Calculated properties

rev-vdW-DF2 predicts that InGa₃S₄ (P3m1) (under biaxial strain of -1% in the (0001) plane) has a harmonic mean of the directional hole effective masses of 0.381 m_0, an E(ε) − E(0) of 1.996 meV atom⁻¹ and an average in-plane stress (σ_xx + σ_yy)/2 (tensile > 0) of -1.249 GPa.
GGA-PBEsol predicts that ZrW₃Si₄ (Pmm2) has a DOS near E_F (about ±0.2 eV) of 0.424 states/eV per atom.
As measured, TiO2 (phase not stated) has a Young's modulus of 283 GPa (298 K, isotropic average from single-crystal elastic constants). As measured, TiO2 (rutile, P42/mnm) has a shear modulus of 112.4 GPa (298 K, isotropic average). GFN1-xTB (tight binding) predicts that TiO₂ (P3₁21) has a Hill shear modulus of 11.78 GPa, a Young's modulus E in the Hill approximation of 33.13 GPa, an elastic modulus C11 of 78.76 GPa, an elastic modulus C12 of 40.53 GPa and an elastic modulus C13 of 51.40 GPa.
GGA-PBEsol predicts that NbSiC₂ (P3m1) (uniaxial strain ε = +2% along [11-20]) has a cell volume per atom of 12 Å3/atom.
LDA predicts that MnFe2Pd3 (P2/m) has a total magnetic moment per atom of 1.8 μB/atom.
GGA-PBEsol gives Ba₂InPO₆ (P4/mmm) a computed lowest direct band-gap energy E_dir of 1.383 eV.
GW (G0W0 from PBE) gives ScGaAlN₃ (I4mm) a computed electronic band gap of 1.9 eV.
LDA predicts that ZrTiO₄ (Cm) (uniaxial strain ε = +0.8% along [010]) (remark: doubtful) has a harmonic mean of the directional hole effective masses of 6.438 m_0.
LDA predicts that Cd₃ZnTe₄ (Cm) (under biaxial strain of +3% in the (001) plane) has a conduction-band effective mass of 0.06 m_0.
SCAN predicts that CuI2 (P4/mmm) (remark: doubtful) has a DOS near E_F (about ±0.2 eV) of 0.492 states/eV per atom.
HSE06@PBE predicts that CaZnW₂O₈ (P2) has a computed lowest direct band-gap energy E_dir of 5.138 eV.
Experiment gives unstrained Li3N (P6/mmm) a = 3.677, c = 3.881 Å (diffraction) and a density of 1.3 g/cm³. GGA-PBEsol predicts that Li₃N (P6/mmm) (under biaxial strain of -0.5% in the (0001) plane) has a lattice parameter along the a axis of 3.591 Å, a cell parameter along the c axis of 3.851 Å, a crystal density of 1.345 g/cc, a mean nearest-neighbour (NN) spacing of 1.999 Å, a shortest bond length from Li to its first coordination sphere of 1.926 Å and a maximum first-shell bond length around lithium of 2.073 Å.
PBEsol0 gives defect chalcopyrite CdGa₂Te₄ (I-4) a computed electronic band gap of 2.3 eV.
GGA-PBE predicts that NbW2MoSe8 (P-6m2) (-3% biaxial strain in the (0001) plane) (remark: doubtful) has a DOS near E_F (about ±0.4 eV) of 0.244 states/eV per atom.
PET-MAD-S 1.6 (machine-learned potential) predicts that Ga2Al3BN6 (Cm) has a wavenumber of the lowest-lying optical phonon at the Brillouin zone centre (negative if imaginary) of -173.7 cm^-1.
As measured, GeSe (Pnma) has a band gap of 1.0 eV (single crystal, optical absorption). GW (G0W0 from PBE) gives rhombohedral GeSe a computed electronic band gap of 0.5 eV.